DFT results

corundum-type gallium oxide, (0001) facet, 9.0 Å film; DFT (PBEsol); electron affinity: 4.07 eV [expt.: Ga2O3 (C2/m): electron affinity = 4 eV (approximate)]
cubic zinc sulfide, (110) facet, 3.9 Å film; r2SCAN meta-GGA; electron affinity: 3.01 eV [expt.: electron affinity = 3.8 eV ((110) face, photoemission ionisation energy minus band gap)]
SnSi2CGe2 (P3m1), (11-20) facet, 3.8 Å film; DFT (PBEsol); electron affinity: 4.34 eV
ZrSnS4 (P2/m), freestanding sheet, 4 layers; HSE06 hybrid DFT; electron affinity: 6.21 eV
beta-Si3N4 (P63/m), (0001) surface, 5.9 Å film; DFT (PBE); electron affinity: 3.93 eV [expt.: Si3N4 (amorphous): electron affinity = 2 eV]
monoclinic AlGaO3 (C2/m), (100) facet, 17.7 Å film; HSE06@PBE; electron affinity: 3.39 eV
α-quartz silica, (0001) facet, 9.2 Å film; PBEsol+D3(BJ); electron affinity: 4.92 eV [expt.: SiO2 (phase not stated): electron affinity = 0.9 eV]
CoAuC2Se2 (Pc), (010) facet, 5.6 Å film; HSE06 hybrid DFT; electron affinity: 4.06 eV
chalcopyrite cadmium germanium arsenide, (110) facet, 4.2 Å film; MS2; electron affinity: 4.35 eV
BiSbTe3 (R3m), sheet, 3 layers; HSE06 hybrid DFT (remark: doubtful); electron affinity: 4.47 eV
ordered GeSe0.25S0.75, freestanding sheet; HSEsol; electron affinity: 3.06 eV
Mo2S2SeTe, freestanding sheet; DFT (PBEsol) (remark: doubtful); electron affinity: 3.50 eV
theta-alumina, (001) facet, 5.5 Å film; DFT (PBE); electron affinity: 3.57 eV [expt.: Al2O3 (phase not stated): electron affinity = 1.92 eV]
Si3Ge2Sn (Imm2), (100) facet, 4.0 Å film, hydrogen-capped; DFT (PBEsol); electron affinity: 3.29 eV
TlGaSSe (P3m1), sheet, 1 layer; DFT-LDA (remark: doubtful); electron affinity: 4.68 eV
ordered Ga0.5Al0.5As (Pmn21), (100) facet, 6.1 Å film; r2SCAN meta-GGA; electron affinity: 4.84 eV
MgSn2GeO4, freestanding sheet; DFT (PBEsol) (remark: doubtful); electron affinity: 2.83 eV
alpha-SnO (P4/nmm), sheet, 3 layers; PBE+D3(BJ); electron affinity: 3.79 eV [expt.: SnO (P4/nmm): electron affinity = 3.8 eV (printed film about 4 nm thick, UPS)]
PbBr2 (R-3m), sheet, 5 layers; rVV10; electron affinity: 4.57 eV
Sc2TiSiO7 (Cm), (010) facet, 13.0 Å film; DFT (PBE); electron affinity: 2.43 eV
ordered AlP0.5As0.5 (R3m), (11-20) facet, 5.9 Å film; PW91; electron affinity: 5.03 eV
epsilon-gallium telluride, freestanding sheet, 3 layers; DFT (PBE); electron affinity: 4.06 eV
LiNbO3-type lithium tantalate, (11-20) facet, 5.1 Å film; PBE0@PBE; electron affinity: 1.51 eV
ordered In0.25Al0.75N (Cm), (010) facet, 6.4 Å film; DFT (PBEsol); electron affinity: 3.86 eV
Ge2BiSbTe5 (Cm), (010) facet, 12.3 Å film; HSE06 hybrid DFT (remark: doubtful: differences from other cells or methods may come from unequal k-meshes, smearings or other settings); electron affinity: 3.91 eV
ordered GeS0.5Se0.5 (P21/m), freestanding sheet, 4 layers; WC; electron affinity: 3.73 eV
NaYbS2 (R-3m), (11-20) facet, 3.9 Å film; DFT (PBE) (remark: 4f levels left out); electron affinity: 2.73 eV
AlVC2 (R3m), (11-20) facet, 6.5 Å film; DFT (PBEsol); electron affinity: 3.87 eV
Bi2Sb4Se6Te3, S on the Se site (S_Se) (next to 3 Sb) in a sheet, 1 in 12; revTPSS (remark: doubtful); electron affinity: 4.84 eV
ilmenite-type MgGeO3 (R-3), (11-20) surface, 7.4 Å film; DFT-LDA; electron affinity: 4.63 eV
ordered GaSe0.5S0.5, freestanding sheet; DFT (PBEsol) (remark: doubtful); electron affinity: 3.93 eV
hafnium silicate (Pmn21), (100) facet, 4.5 Å film; revPBE; electron affinity: 3.12 eV